HSE06 gives Cu2ZnGeS2Se2 in Fmm2 a calculated smallest direct gap of 1.197 eV. Experiment gives Cu2ZnGeS2Se2 (alloy, I-4) a band gap of 1.69 eV (film, external quantum efficiency edge).
HSE06 gives Ti2Mo intermetallic in Fmmm an electronic DOS in a window of about ±0.2 eV centered on the Fermi energy of 1.041 states/eV per atom and a mean Fermi velocity ⟨v_F⟩ of 3.091 10⁵ m/s.